Task: estimate the revM11 result for BaSiTe3 (C2/m, monoclinic).
Answer: calculated bandgap 6.1 eV

Task: estimate the r²SCAN result for intermetallic HfAuAl (P63/mmc, hexagonal).
Answer: cell volume per atom 18 Å³ per atom

Task: estimate the EAM (force field) result for AuAg4 (I4/m).
Answer: shear modulus (VRH average) 33.09 GPa, isotropic Young's modulus in the Voigt–Reuss–Hill (VRH) scheme 89.83 GPa, elastic stiffness constant C11 140.0 GPa, elastic stiffness constant C12 80.76 GPa, elastic stiffness constant C13 93.43 GPa and elastic stiffness constant C33 128.7 GPa

Task: estimate the r2SCAN+SOC result for intermetallic Mg2Hf2Zr (I4/mmm, tetragonal).
Answer: cell volume per atom 22 Å³ per atom

Q: What does r2SCAN+D3(BJ)-ATM give for the sodium scandium bismuth sulfide Na2ScBiS4 (P2/m, monoclinic)?
A: The heat of formation is -1.5 eV/atom.

Q: What does HSE give for HfTaNbC3 (Imm2) (-1% uniaxial strain along [100])?
A: The density of states within about 0.2 eV of the Fermi energy is 0.247 states/eV per atom, the elastic strain energy is 1.932 meV per atom and the tension-positive uniaxial stress is -5.459 GPa.

Q: What does PBEsol+D3(BJ) give for ZnCP2 (R-3m, rhombohedral)?
A: The density of states within about 0.2 eV of the Fermi energy is 0.395 states/eV per atom and the average Fermi velocity is 7.284 10⁵ m/s.

Q: What does GGA-PBEsol give for intermetallic Pd3FeAg2 (P4/mmm, tetragonal) (remark: doubtful: it relaxed to a cell whose proportions differ from the given one's by over 8%)?
A: The density of states within about 0.4 eV of the Fermi energy is 0.636 states/eV per atom, the spin polarization near EF is -40.88 % and the largest atomic spin magnetic moment is 3.073 μ_B.

Experiment gives SrSiO3 (Pm-3m) a bulk modulus of 211 GPa (diamond-anvil cell P-V data).
Q: What does rigid-ion Morse (force field) give for SrSiO3 (P212121)?
A: The bulk modulus B0 is 40 GPa.

Task: estimate the r²SCAN result for the cesium lithium telluride CsLiTe (P-6m2, hexagonal).
Answer: electron band mass 0.32 m_e

Task: estimate the HSE result for the potassium cadmium lead oxide K2CdPbO4 (P2/m, monoclinic).
Answer: calculated bandgap 2.2 eV

Q: What does r²SCAN give for NaBrF2 (P63/mmc, hexagonal) (external pressure of 4 GPa)?
A: The (V − V0)/V0 is -10.08 %.

Task: estimate the HSE result for Pt4AlGa3Ge4 (P-43m).
Answer: cell volume per atom 18 Å³ per atom

Q: What does B3PW91 give for Rb2TeS2 (Cmc21) (+3% biaxial strain in the (001) plane, other dimensions held)?
A: The calculated Eg (direct) is 2.361 eV.

Q: What does HSE give for the rhenium nitride Re2N (P63/mmc, hexagonal)?
A: The calculated bandgap is 0.0 eV.

When CaO (Fm-3m) at ambient pressure is measured, the volume is 13.91 Å³/atom (diffraction).
Task: estimate the SCAN+rVV10 result for rock-salt CaO (Fm-3m) (at 4 GPa).
Answer: cell volume per atom 13 Å³ per atom

Q: What does r²SCAN give for In5GaS8 (I-4) (-2% uniaxial strain along [110]) (remark: doubtful: the cell's symmetry or starting geometry may have kept it from a lower structure; without LO-TO splitting)?
A: The ω_max(Γ) is 333 cm^-1.

Q: What does r²SCAN give for the cadmium mercury telluride CdHg4Te5 (Imm2, orthorhombic)?
A: The heat of formation is -0.3 eV/atom.

Task: estimate the r2SCAN+rVV10 result for BaCaBiTaO6 (Cm, monoclinic) (fixed BaSrBiTaO6 cell).
Answer: calculated bandgap 3.0 eV

When unstrained AgIn2 (I4/mcm) is measured, the volume is 22.17 Å³/atom (diffraction).
Task: estimate the PET-OMAD-S (machine-learned potential) result for φ-AgIn2 (I4/mcm, tetragonal) ((110)-plane biaxial strain: -1.5%).
Answer: cell volume per atom 21 Å³ per atom

Task: estimate the GGA-PBEsol result for Li4CuNCl2 (Immm, orthorhombic).
Answer: heat of formation -1.1 eV/atom

Task: estimate the MACE-MPA-0 (machine-learned potential) result for the yttrium carbide YC (Cmcm, orthorhombic) (remark: without LO-TO splitting).
Answer: ω_max(Γ) 636 cm^-1

Q: What does HSE give for BaPbHf2O6 (Imm2)?
A: The calculated Eg (direct) is 5.119 eV.

Task: estimate the PET-OMat-S (machine-learned potential) result for intermetallic TaRuIrCu (Pmmm, orthorhombic).
Answer: bulk modulus B0 242 GPa

Task: estimate the GGA-PBEsol result for the silver scandium fluoride Ag2ScF5 (Immm, orthorhombic) (external pressure of 3 GPa) (remark: without LO-TO splitting).
Answer: ω_max(Γ) 533 cm^-1

Task: estimate the BEEF-vdW result for intermetallic CoIn2 (P4/mmm, tetragonal).
Answer: bulk modulus B0 81 GPa

Task: estimate the r²SCAN result for Mg2SeTe (P3m1, trigonal).
Answer: unit-cell edge length a 4.391 Å, unit cell dimension c 7.136 Å, ρ 3.556 g/cm^3, mean nearest-neighbour distance 2.631 Å, minimum distance from Se to its nearest neighbors 2.573 Å and distance from selenium to the furthest atom in its first coordination sphere 2.633 Å

Task: estimate the r²SCAN result for intermetallic V3Al (P4/mmm, tetragonal) ((100) biaxial strain, ε∥ = -2.4%, ε⊥ = 0) (remark: without LO-TO splitting).
Answer: ω_max(Γ) 366 cm^-1

Q: What does mBEEF give for the yttrium nickel zinc silicide YNiZnSi2 (I-4m2, tetragonal)?
A: The density of states within about 0.2 eV of the Fermi energy is 0.220 states/eV per atom.

Task: estimate the PBEsol+D3(BJ) result for CsAgS (P63/mmc).
Answer: hole effective mass mh* harmonically averaged over directions 0.239 m_e

Q: What does mBEEF give for PdFeOTe (P4/nmm, tetragonal) (remark: doubtful: it relaxed to a cell whose proportions differ from the given one's by over 8%)?
A: The density of states within about 0.2 eV of the Fermi energy is 0.415 states/eV per atom, the spin polarization near EF is -33.20 % and the largest atomic spin magnetic moment is 3.818 μ_B.

Q: What does HSE give for intermetallic CuAl7 (Fm-3m, cubic) (fixed AgAl7 cell) (remark: doubtful)?
A: The density of states within about 0.2 eV of the Fermi energy is 0.301 states/eV per atom.